Computed values

Crystal  Symmetry  Case  Method  Remark  Result  observed
NdPO4 (neodymium phosphate)  P21/c, no. 14  -  r²SCAN+rVV10  -  elastic tensor component C33 219 GPa; elastic tensor component C44 59.0 GPa; elastic tensor component C66 55.6 GPa  -
CoTiO3 (cobalt(II) titanate)  R-3, no. 148  -  BEEF-vdW  without LO-TO splitting  highest phonon wavenumber at q = 0 (without LO–TO splitting) 637 cm⁻¹  highest zone-centre phonon 693 cm⁻¹ (ilmenite, single crystal, 300 K, polarized Raman scattering)
B1 strontium selenide  -  -  PBE  -  ε(0) 12  static permittivity 8.5
chalcopyrite cadmium silicon arsenide  -  -  PBEsol  -  calculated lowest direct bandgap 0.61 eV  band gap 1.55 eV (chalcopyrite, 298 K, direct)
La4FeSb2S10  Pbcm, no. 57  -  r²SCAN+D4  -  calculated lowest direct bandgap 0.35 eV  -
NaSmP2S6  P21/c, no. 14  on the r2SCAN structure  DD-r²SCANH  4f levels left out  calculated lowest direct bandgap 4.47 eV  -
LiCrGe2O6 pyroxene  -  -  AM05  -  bulk elastic modulus 101 GPa  -
ZrB12 (zirconium dodecaboride)  Fm-3m, no. 225  -  B3LYP  -  shear modulus (isotropic average) 209 GPa; orientation-averaged Young's modulus 483 GPa; aggregate Poisson's ratio 0.158; elastic tensor component C11 436 GPa; elastic tensor component C12 135 GPa; elastic tensor component C13 135 GPa  C11 443 GPa (low-temperature measurement), C12 129 GPa (low-temperature measurement)
potassium zinc tin selenide K2ZnSn2Se6  P4/ncc, no. 130  -  revPBE  it relaxed far from the starting structure  calculated lowest direct bandgap 1.71 eV  -
B2 PdAl  Pm-3m  -  PBEsol  -  mean atomic volume 14 Å3/atom  -
Rb3Nb2AsSe11  Cc, no. 9  -  vdW-DF3-opt2  -  calculated lowest direct bandgap 1.15 eV  -
Sr2ZnSn2OS6  P-421m  -  rev-vdW-DF2  -  unit-cell parameter a 9.681 Å; unit cell dimension c 6.335 Å  a = 9.664, c = 6.33 Å (tetragonal)
calciotantite (CaTa4O11)  -  -  SCAN  -  mean atomic volume 13 Å3/atom  volume 12.81 Å³/atom (diffraction)
beryllonite (sodium beryllium phosphate)  -  -  PBE0  -  calculated electronic band gap 8.3 eV  -
BaPd(IO3)4  P1  -  rev-vdW-DF2  -  formation energy from the elements -0.8 eV per atom  -
KI (potassium iodide)  Fm-3m, no. 225  -  PBEsol  -  elastic tensor component C33 29.7 GPa; elastic tensor component C44 3.5 GPa; elastic tensor component C66 3.5 GPa  C44 3.7 GPa (295 K)
hcp yttrium  P63/mmc, no. 194  -  PBEsol  -  mean atomic volume 31 Å3/atom  volume 33.79 Å³/atom (diffraction)
CoPS3 (cobalt phosphorus trisulfide)  C2/m, no. 12  -  PBE+U  -  mean atomic volume 23 Å3/atom  -
SnP2S6  R3, no. 146  -  RPBE  -  unit-cell parameter a 6.261 Å; unit cell dimension c 24.957 Å  a = 5.999, c = 19.424 Å (layered rhombohedral R3, hexagonal setting)
Nb (niobium)  Im-3m, no. 229  -  optB88-vdW  -  longitudinal sound velocity 4.80 km/s; speed of sound (shear) 1.43 km/s; Debye temperature TD 169 K  longitudinal speed of sound 4.986 km/s (298 K, quasi-isotropic), transverse speed of sound 2.11 km/s (ultrasonic), Debye temperature 276 K (bcc)
potassium gallium tin selenide KGaSnSe4  I222, no. 23  -  PBE  -  unit-cell parameter a 6.525 Å; cell parameter along the b axis 8.538 Å; unit cell dimension c 8.492 Å  -
chalcopyrite copper gallium sulfide  I-42d, no. 122  -  BLYP  -  formation energy from the elements -0.6 eV per atom  -
KPb2Cl5 (potassium lead chloride)  P21/c, no. 14  -  r²SCAN-L  it relaxed far from the starting structure  mean atomic volume 28 Å3/atom  volume 27.44 Å³/atom (diffraction)
SrTa2O6  Pnma  -  HSE06+D3  -  calculated electronic band gap 5.0 eV  band gap 4.4 eV (orthorhombic)
ZrSeS  P3m1, no. 156  on the r2SCAN+rVV10 structure  B3LYP  it relaxed far from the starting structure  calculated lowest direct bandgap 2.39 eV  -
intermetallic RuIn3  P42/mnm, no. 136  -  B3LYP  -  calculated electronic band gap 1.0 eV  -
Si2ON2  Cmc21  -  MS2  -  formation energy from the elements -1.7 eV per atom  formation enthalpy -925 kJ/mol (sinoite, 298.15 K)
matlockite-type strontium chlorofluoride  -  -  r2SCAN  -  bulk elastic modulus 55 GPa  bulk modulus 53.7 GPa
Ba2ZnWO6  Fm-3m  on the r2SCAN structure  HSE06 with spin-orbit coupling  -  calculated electronic band gap 4.5 eV  -
Cu6Sn5  C2/c  -  PBE0  -  shear modulus (isotropic average) 51.5 GPa; orientation-averaged Young's modulus 129 GPa; aggregate Poisson's ratio 0.254; elastic tensor component C11 158 GPa; elastic tensor component C12 56.0 GPa; elastic tensor component C13 49.7 GPa  shear modulus 32.68 GPa (293 K, from Young's modulus and Poisson's ratio measured in compression), Young's modulus 112.3 GPa (nanoindentation), Poisson's ratio 0.31 (ultrasonic pulse-echo)
CdCl2-type cobalt(II) chloride  R-3m, no. 166  on the r2SCAN+D3 structure  HSE06  on the structure from r²SCAN+D3  high-frequency relative permittivity 3.42  -
α-antimony(III) telluride  -  -  vdW-DF2  -  unit-cell parameter a 4.514 Å; unit cell dimension c 32.722 Å  a = 4.271, c = 30.476 Å (tetradymite-type)